PBEsol gives ScTi5N6 (space group C2/m) (pressurized to 2 GPa) an atomic volume of 9.5 Å3/atom. PET-OMAD-S (machine-learned potential) predicts that Sr3PtAl2InSn2 (space group Amm2) has an atomic volume of 25.2 Å3/atom. PET-OMAD-S (machine-learned potential) gives Au3Sc3S3Te2Se (space group Cm) an atomic volume of 22.7 Å3/atom. vdW-DF3-opt2 predicts that TaPtS3Se (space group P3m1) has an atomic volume of 19.8 Å3/atom. BEEF-vdW predicts that Sr4Zn (space group I4/mmm) (under biaxial strain of +2.4% in the (100) plane) has an atomic volume of 47.2 Å3/atom. r2SCAN predicts that wurtzite mercury telluride (space group P63mc) has an atomic volume of 35.6 Å3/atom. When HgTe (F-43m) is measured, the volume is 34.01 Å³/atom (diffraction). SevenNet-0 (machine-learned potential) gives LiIn5S4Se4 (space group P-42m) an atomic volume of 28.0 Å3/atom. PBEsol gives Ba2WO5 (space group Pnma) (under biaxial strain of +1.5% in the (001) plane) an atomic volume of 15.3 Å3/atom. PET-OMAD-S+D3(BJ) (machine-learned potential) gives C4H6Cl10Si4 (space group P-1) (pressurized to 2 GPa) an atomic volume of 15.6 Å3/atom. Measurements on C4H6Cl10Si4 (P-1) at ambient pressure find a volume of 18.94 Å³/atom (293 K, diffraction). Tersoff (force field) gives SiGe4 (space group R-3m) (pressurized to 1.5 GPa) an atomic volume of 21.7 Å3/atom. rVV10 gives AlB5N4P2 (space group P-6m2) an atomic volume of 12.4 Å3/atom. r2SCAN+rVV10 gives Sc5HfAu4 (space group P4/mmm) an atomic volume of 19.9 Å3/atom. rev-vdW-DF2 gives zirconium ditelluride (space group P63/mmc) an atomic volume of 30.7 Å3/atom. PBEsol predicts that V5Ir (space group Cmmm) (under biaxial strain of -1.5% in the (100) plane) has an atomic volume of 12.9 Å3/atom. PBEsol gives Co3Si (space group P63/mmc) (+3% uniaxial strain along [0001]) an atomic volume of 10.3 Å3/atom. PBEsol predicts that Mn6NiAs2 (space group P-62m) (remark: doubtful) has an atomic volume of 12.8 Å3/atom.